DFT results

Crystal  Symmetry  System  Method  Remark  Result  measured
NbWC<sub>2</sub>  Pmm2, No. 25  -  PET-MAD-S 1.6 (machine-learned potential)  -  formation energy -0.32 eV atom⁻¹  -
WNbSe<sub>2</sub>Te<sub>2</sub>  P3m1, No. 156  (0001) plane strained biaxially by +1.6%, remaining dimensions unchanged  LDA  doubtful  density of states N(E) averaged over approximately E<sub>F</sub> ± 0.4 eV 0.473 states/eV per atom  -
Pb2SnSeTe2  Imm2  +1.6% biaxial strain in the (010) plane  r2SCAN  -  ΔE vs. the undeformed cell 3.959 meV per atom; avg. in-plane stress (+ = tension) 1.166 GPa  -
MoAu<sub>7</sub>  Im-3m, No. 229  -  PBEsol  -  density of states N(E) averaged over approximately E<sub>F</sub> ± 0.2 eV 0.507 states/eV per atom; spin polarisation near the Fermi level 10.64 %; maximum local spin moment 2.482 Bohr magnetons  -
Rb<sub>2</sub>PdTe<sub>2</sub>  Immm, No. 71  -  PBE  -  calculated bandgap 0.58 eV  -
Bi₂RuAlO₆  No. 146  lattice parameters set to Bi₂RuScO₆ values  PBEsol  -  density of states N(E) averaged over approximately E<sub>F</sub> ± 0.2 eV 0.488 states/eV per atom; spin polarisation near the Fermi level -95.74 %; maximum local spin moment 0.742 Bohr magnetons  -
Hf<sub>3</sub>Si<sub>3</sub>N<sub>8</sub>  R3, No. 146  -  GLLB-SC  -  hole effective mass (harmonic mean over directions) 2.636 m₀  -
HfWVC<sub>3</sub>  P-3m1, No. 164  10 GPa  PBE  -  lattice parameter a 3.075 Å; lattice constant c 15.08 Å; volumetric mass density 12.09 g/cm³; average nearest-neighbor distance 2.153 Å; shortest C–neighbor distance in the first coordination shell 2.093 Å; maximum distance from C to its first-shell neighbors 2.253 Å  -
Pb<sub>6</sub>SeTe<sub>5</sub>  P2/m, No. 10  -  PBEsol  -  shortest Se–neighbor distance in the first coordination shell 3.096 Å; maximum distance from Se to its first-shell neighbors 3.105 Å  -
Na<sub>2</sub>MgC<sub>2</sub>O<sub>6</sub>  R-3, No. 148  -  PBEsol  -  average ε<sub>∞</sub> 2.525; directionally averaged long-wavelength refractive index 1.589; optical anisotropy Δn (n<sub>e</sub> − n<sub>o</sub>) -0.167  refractive index 1.594 (at 589 nm, in the basal plane)
HfZr<sub>2</sub>O<sub>6</sub>  P-3m1, No. 164  8 GPa  PBE  -  volume per atom 10.8 Å³ per atom  -
Ta<sub>3</sub>VC<sub>4</sub>  P2<sub>1</sub>/m, No. 11  (001) plane strained biaxially by +2%, remaining dimensions unchanged  PBEsol  -  average nearest-neighbor distance 2.182 Å; shortest C–neighbor distance in the first coordination shell 2.106 Å; maximum distance from C to its first-shell neighbors 2.277 Å  -
BaCuF<sub>4</sub>  Cmc2<sub>1</sub>, No. 36  [100] axis strained uniaxially by +2%  PBEsol  -  volume per atom 14.2 Å³ per atom  unstrained BaCuF4 (Cmc21): volume 14.46 Å³/atom (diffraction)
Pt<sub>4</sub>TiSi<sub>3</sub>  Pm, No. 6  biaxially strained by -1.6% in the (010) plane  PBEsol  -  lattice parameter a 5.655 Å; b 3.768 Å; lattice constant c 5.750 Å; volumetric mass density 12.40 g/cm³; average nearest-neighbor distance 2.415 Å; shortest Pt–neighbor distance in the first coordination shell 2.358 Å  -
Y<sub>4</sub>Ni<sub>9</sub>Ga<sub>5</sub>  R-3m, No. 166  -  PBE  -  volume per atom 15.3 Å³ per atom  -
O3-type NaCrS<sub>2</sub>  -  -  r2SCAN+rVV10  -  maximum local spin moment 3.038 Bohr magnetons  ordered moment 3 μB (O3-type layered, rhombohedral, for Cr, quoted experimental value)